Calculated properties

trigonal Te in P3121 by PBEsol+D3 (remark: doubtful: it relaxed to a cell whose proportions differ from the given one's by over 8%) → calculated VBM–CBM gap 0.00 eV [measured: band gap 0.33 eV]
rhombohedral Ge7Si6C3 in R3m, at a pressure of 12 GPa by r2SCAN meta-GGA → calculated VBM–CBM gap 0.00 eV
tetragonal CsPbBr3, ε_[100] = -2%, uniaxial by HSE06 hybrid DFT → calculated VBM–CBM gap 2.50 eV
monoclinic Mo3Se2S2Te2 in Cm, at a pressure of 1.5 GPa by HSE06 hybrid DFT → calculated VBM–CBM gap 1.04 eV